Calculations on tetragonal La₂NiTi₃O₁₀ [I4̄m2, No. 119] with DFT (PBEsol) yield a density of states N(E) averaged over approximately E_F ± 0.4 eV of 0.168 states/eV per atom. With GFN1-xTB (tight binding), we obtain for monoclinic SiC [C2/m, No. 12] a density of states N(E) averaged over approximately E_F ± 0.4 eV of 0.091 states/eV per atom. With DFT (PBEsol), we obtain for Hf2Ta3Nb2C7 [I4mm] (-1% biaxial strain in the (001) plane) a density of states N(E) averaged over approximately E_F ± 0.4 eV of 0.287 states/eV per atom, a total energy per atom referenced to zero strain of 5.746 meV per atom and a mean in-plane normal stress in the tension-positive convention of -8.301 GPa. Calculations on hexagonal Ti₃Al₃C₅ [P6₃/mmc, No. 194] (+2% isotropic strain within the (0001) plane) with DFT (PBEsol) yield a density of states N(E) averaged over approximately E_F ± 0.4 eV of 0.147 states/eV per atom, a total energy per atom referenced to zero strain of 12.37 meV per atom and a mean in-plane normal stress in the tension-positive convention of 9.588 GPa. With optB88-vdW, we obtain for trigonal In₂As₄N₃Sb₃ [P3m1, No. 156] a density of states N(E) averaged over approximately E_F ± 0.4 eV of 0.426 states/eV per atom. Calculations on hexagonal VMn₂ [P6₃/mmc, No. 194] with TPSS (remark: doubtful: the average over energy may be far from the value at the Fermi level itself, and can even change the other way) yield a density of states N(E) averaged over approximately E_F ± 0.4 eV of 1.456 states/eV per atom. With DFT-LDA, we obtain for W3Hf5Si6Ge2 [Pmm2] (on the lattice of W3Ti5Si6Ge2) a density of states N(E) averaged over approximately E_F ± 0.4 eV of 0.394 states/eV per atom. Calculations on trigonal Ba₃SrRu₂O₉ [P3̄m1, No. 164] with DFT (PBE) yield a density of states N(E) averaged over approximately E_F ± 0.4 eV of 0.552 states/eV per atom and a spin polarization near the Fermi level of 14.27 %. With DFT (PBEsol), we obtain for Zr2CN [Imma] a density of states N(E) averaged over approximately E_F ± 0.4 eV of 0.247 states/eV per atom and a ΔE relative to the R3̄m configuration of -1.443 meV per atom. With r2SCAN meta-GGA, we obtain for trigonal NbWZr₂Se₈ [P3m1, No. 156] (pressurized to 6 GPa) a density of states N(E) averaged over approximately E_F ± 0.4 eV of 0.346 states/eV per atom. With DFT (PBEsol), we obtain for trigonal InBPSb [P3m1, No. 156] a density of states N(E) averaged over approximately E_F ± 0.4 eV of 0.327 states/eV per atom. With DFT (PBE), we obtain for hexagonal HfNb₂Mo₃N₆ [P6̄m2, No. 187] (ordered, space group P6̄m2, 33% unlike pairs) a density of states N(E) averaged over approximately E_F ± 0.4 eV of 0.452 states/eV per atom. Calculations on Fe4AsP [P4mm] (+2.4% biaxial strain in the (001) plane, other dimensions held) with DFT (PBEsol) yield a density of states N(E) averaged over approximately E_F ± 0.4 eV of 1.010 states/eV per atom, a maximum spin magnetic moment on a single atom of 2.192 μB and a mean in-plane normal stress in the tension-positive convention of 7.880 GPa. Calculations on Fe14CoNi [Cmmm] (+2% biaxial strain in the (001) plane, other dimensions held) with DFT (PBE) yield a density of states N(E) averaged over approximately E_F ± 0.4 eV of 0.787 states/eV per atom, a spin polarization near the Fermi level of -9.68 % and a maximum spin magnetic moment on a single atom of 2.606 μB. Calculations on PtNi4CuAl6 [Pm] (+1.5% uniaxial strain along [010]) with r2SCAN meta-GGA yield a density of states N(E) averaged over approximately E_F ± 0.4 eV of 0.313 states/eV per atom. Calculations on cubic Sn₃Sb₄ [Fd3̄m, No. 227] (pressurized to 3 GPa) with DFT-LDA yield a density of states N(E) averaged over approximately E_F ± 0.4 eV of 0.628 states/eV per atom. Calculations on Mo4S2Se3Te3 [Pm] (+1.5% uniaxial strain along [100], other dimensions held) with PBE+D3(BJ) yield a density of states N(E) averaged over approximately E_F ± 0.4 eV of 0.383 states/eV per atom, a total energy per atom referenced to zero strain of 2.168 meV per atom and an applied uniaxial stress (σ > 0 for tension) of 2.354 GPa. With DFT (PBEsol), we obtain for tetragonal Mn₃PtO [P4̄m2, No. 115] a density of states N(E) averaged over approximately E_F ± 0.4 eV of 0.942 states/eV per atom and a maximum spin magnetic moment on a single atom of 2.732 μB. With DFT (PBEsol), we obtain for orthorhombic Ti₂PtNiSi₂ [Pmn2₁, No. 31] (+1.5% isotropic strain within the (010) plane) a density of states N(E) averaged over approximately E_F ± 0.4 eV of 0.504 states/eV per atom, a total energy per atom referenced to zero strain of 6.697 meV per atom and a mean in-plane normal stress in the tension-positive convention of 5.228 GPa. Calculations on trigonal ordered Sn₁.₅Ge₀.₅C [P3m1, No. 156] with r2SCAN meta-GGA yield a density of states N(E) averaged over approximately E_F ± 0.4 eV of 0.187 states/eV per atom. Calculations on trigonal ordered VSe₁.₅Te₀.₅ [P3m1, No. 156] (at the lattice parameters of Ta₂Se₃Te) with PBE+D3(BJ) yield a density of states N(E) averaged over approximately E_F ± 0.4 eV of 0.610 states/eV per atom, a spin polarization near the Fermi level of 16.35 % and a maximum spin magnetic moment on a single atom of 1.118 μB. With DFT (PBEsol), we obtain for orthorhombic HfTa₂NbO₈ [Imm2, No. 44] (under uniaxial strain of -1% in the [010] direction) a density of states N(E) averaged over approximately E_F ± 0.4 eV of 0.380 states/eV per atom, a total energy per atom referenced to zero strain of 1.400 meV per atom and an applied uniaxial stress (σ > 0 for tension) of -3.784 GPa. Calculations on trigonal FeI₂ [P3̄m1, No. 164] with DFT-LDA yield a density of states N(E) averaged over approximately E_F ± 0.4 eV of 1.293 states/eV per atom and a maximum spin magnetic moment on a single atom of 3.245 μB. In experiments on FeI2 (P-3m1), the ordered moment is 3.7 μB (for Fe). With WC, we obtain for tetragonal CoNi₂Al₃ [P4/mmm, No. 123] (+2% isotropic strain within the (001) plane) a density of states N(E) averaged over approximately E_F ± 0.4 eV of 0.485 states/eV per atom, a spin polarization near the Fermi level of 5.32 % and a maximum spin magnetic moment on a single atom of 0.416 μB. Calculations on monoclinic TiNbO₄ [P2₁/c, No. 14] with WC (remark: doubtful) yield a density of states N(E) averaged over approximately E_F ± 0.4 eV of 0.598 states/eV per atom and a spin polarization near the Fermi level of 28.39 %. Calculations on tetragonal La₂CoIn₅Ga₅ [I4̄m2, No. 119] with WC yield a density of states N(E) averaged over approximately E_F ± 0.4 eV of 0.394 states/eV per atom. Calculations on monoclinic Zr₃CN₂ [C2/m, No. 12] with DFT-LDA yield a density of states N(E) averaged over approximately E_F ± 0.4 eV of 0.299 states/eV per atom. With DFT (PBE), we obtain for Ni [Fm-3m] (spins alternating (001) planes) (remark: doubtful) a density of states N(E) averaged over approximately E_F ± 0.4 eV of 2.095 states/eV per atom. Calculations on TaWO4 [P-421m] (-3% uniaxial strain along [100]) with DFT (PBEsol) yield a density of states N(E) averaged over approximately E_F ± 0.4 eV of 0.383 states/eV per atom, a total energy per atom referenced to zero strain of 5.120 meV per atom and an applied uniaxial stress (σ > 0 for tension) of -4.387 GPa. With DFT (PBE), we obtain for La5Pb3 [P63/mcm] (+2.4% biaxial strain in the (0001) plane) a density of states N(E) averaged over approximately E_F ± 0.4 eV of 1.197 states/eV per atom, a total energy per atom referenced to zero strain of 11.54 meV per atom and a mean in-plane normal stress in the tension-positive convention of 1.956 GPa. Calculations on Ti [Fm-3m] with DFT (PBE) yield a density of states N(E) averaged over approximately E_F ± 0.4 eV of 1.692 states/eV per atom. Calculations on Pd8In3Sb [P-6m2] with AM05 yield a density of states N(E) averaged over approximately E_F ± 0.4 eV of 0.432 states/eV per atom.